| formula | space group | measured | functional | remark | result |
|---|---|---|---|---|---|
| Ga2Al2BN5 | R3m, no. 160 | - | PET-OMAD-S (machine-learned potential) | - | lowest optical phonon at the zone centre (negative if imaginary) 102.5 cm⁻¹ |
| SrPbHg2O2S2 | P3m1, no. 156 | - | rVV10 | without LO-TO splitting | highest zone-center phonon frequency 456 cm⁻¹ |
| RaSrBr4 | R-3m, no. 166 | - | PBEsol | - | mean electronic relative permittivity 3.388; long-wavelength refractive index (mean over directions) 1.841; birefringence (extraordinary less ordinary index) 0.000 |
| chernovite (yttrium arsenate) | - | volume 12.40 Å³/atom (diffraction) | PET-OMat-S (machine-learned potential) | - | volume 13.5 Å³ per atom |